Simulation summary

According to PBEsol, MgAl2Si10O24 (P1) has a volume of 18.3 Å³ per atom. According to HSE06, AuIn15O24 (#5) has a volume of 13.1 Å³ per atom. At the r2SCAN level, potassium aluminum tungstate (KAlW2O8) (#166) shows a volume of 18.8 Å³ per atom. According to r2SCAN+U, BiMg6ScO9 (P21/m) has a volume of 11.8 Å³ per atom. According to HSE06, ScAl3C3 (#194) has a volume of 11.5 Å³ per atom. Experimentally, ScAl3C3 (P63/mmc) has a volume of 11.68 Å³/atom (diffraction). At the HSE06 level, AlCrTa2O8 (Imm2) shows a volume of 10.6 Å³ per atom. At the r2SCAN level, CuGe2N3 (#36) shows a volume of 11.2 Å³ per atom. According to r2SCAN+rVV10, bismuth iron garnet (Bi3Fe5O12) (#230) has a volume of 12.4 Å³ per atom. At the PBEsol level, ScRhZrRuTe2 (#160) shows a volume of 20.2 Å³ per atom. According to r2SCAN, Ac2NTe (P4/nmm) has a volume of 29.6 Å³ per atom. According to revTPSS, W2Cr3Ga (#194) has a volume of 13.0 Å³ per atom. At the r2SCAN level, BaSm63 (#225) shows a volume of 34.2 Å³ per atom. According to r2SCAN+rVV10, tungsten ditelluride (WTe2) (#160) has a volume of 25.9 Å³ per atom. According to r2SCAN+rVV10, GdGe15Te31I (#1) has a volume of 33.9 Å³ per atom. At the HSE06+D3 level, CsLiZnAl2Te5 (#17) shows a volume of 30.5 Å³ per atom. At the r2SCAN level, NaMg2Al2PTe4 (#4) shows a volume of 30.4 Å³ per atom. According to r2SCAN+rVV10, CsAlO2 (Fd-3m) has a volume of 16.6 Å³ per atom. Experimentally, it has a volume of 16.60 Å³/atom (diffraction). At the r2SCAN+rVV10 level, PbHg10TcSe4S8 (#1) shows a volume of 26.6 Å³ per atom. At the r2SCAN level, Mg2Hf2C (P-3m1) shows a volume of 19.1 Å³ per atom. At the r2SCAN level, AgNi2O4 (P2/m) shows a volume of 11.8 Å³ per atom. At the r2SCAN level, ThRu2Si2 (I4/mmm) shows a volume of 17.3 Å³ per atom. According to r2SCAN+rVV10, LiGe10MoTe8Se4 (#8) has a volume of 25.2 Å³ per atom. According to r2SCAN, Co3Zn2 (#92) has a volume of 12.0 Å³ per atom. At the r2SCAN+U level, Fe13Ti7O30 (P1) shows a volume of 10.4 Å³ per atom. At the r2SCAN level, Al4GeSe3 (#164) shows a volume of 25.4 Å³ per atom. According to r2SCAN, nickel (Ni) (NM calculation) has a volume of 10.4 Å³ per atom. Experimentally, Ni (Fm-3m) has a volume of 10.94 Å³/atom (293 K, diffraction). According to r2SCAN+rVV10, GeSbAsTe5 (Pnma) has a volume of 33.0 Å³ per atom. According to r2SCAN, CuBe2GaTe4 (I-4) has a volume of 24.9 Å³ per atom. According to PBEsol, Tl2Te (Fm-3m) has a volume of 37.7 Å³ per atom. In the lab, Tl2Te (C2/c) shows a volume of 32.68 Å³/atom (293 K, diffraction). At the r2SCAN level, LiTcP (P4/nmm) shows a volume of 15.3 Å³ per atom. At the HSE06 level, beryllium telluride (BeTe) (#186) shows a volume of 22.3 Å³ per atom. According to HSEsol, Si(SO4)2 (#58) has a volume of 10.5 Å³ per atom.